First-principles data

AlInTe3 (0 1 0) in P2_1/c, thickness t = 12.2 Å by DFT-r2SCAN → theoretical min. direct gap 1.181 eV
Ga2AlN3 in Cmc2_1 by DFT-r2SCAN → theoretical min. direct gap 3.178 eV; vs measured: Ga2AlN3 (alloy, P63mc): band gap 4.09 eV (film, photoluminescence peak)
N2SI2 in P2_1/c, free-standing 2D crystal, layer number N = 1 by rev-vdW-DF2 → theoretical min. direct gap 1.475 eV
Sn4GeSSe9 in Cm, free-standing 2D crystal, 2-layer by optB88-vdW → theoretical min. direct gap 0.475 eV
SnPbS2 in P2_1/c by evGW0@PBEsol → theoretical min. direct gap 1.306 eV
CsBr3 in R-3m, (11-20) surface, 12.8 Å film by HISS+SOC → theoretical min. direct gap 3.621 eV
GaIn4N5 (1 0 0) in Imm2, thickness t = 5.2 Å by HSEsol → theoretical min. direct gap 1.492 eV; vs measured: Ga0.2In0.8N (alloy, P63mc): band gap 0.98 eV (film, 10 K, photoluminescence)
SnAg2Te3 in Fdd2 by DFT-HSE06 → theoretical min. direct gap 0.212 eV
TlAgI2 (1 0 0) in I4/mcm, thickness t = 12.3 Å by r2SCAN+SOC → theoretical min. direct gap 1.538 eV
SrZnCl4 in I41/a, (001) surface, 3.6 Å film by DFT-HSE06 → theoretical min. direct gap 6.061 eV
Sc2InAlN4 in P4mm by DFT-PBEsol (remark: doubtful: the gap is so narrow that the bands may be crossed or inverted) → theoretical min. direct gap 0.352 eV
scheelite-type LuPO4 (0 0 1), thickness t = 13.7 Å by DFT (LDA) → theoretical min. direct gap 4.935 eV; vs measured: bulk LuPO4 (I41/amd): band gap 8.27 eV (approximate)
ZnKP, (11-20) slab, thickness ≈ 10 Å, indices referred to the ordered cell, Rb substituted for the outermost K by DFT-PBEsol → theoretical min. direct gap 1.064 eV
MgRb2Cl2Br2 (1 0 0) in I4/mmm, thickness t = 7.5 Å by DFT-HSE06 → theoretical min. direct gap 4.825 eV
CuBSSe (0 1 0) in Cc, thickness t = 14.4 Å by r2SCAN+SOC → theoretical min. direct gap 1.522 eV
VLuO4 (0 0 1) in P2/c, thickness t = 7.6 Å by HISS → theoretical min. direct gap 4.702 eV; vs measured: bulk VLuO4 (I41/amd): band gap 3.87 eV (luminescence excitation spectra)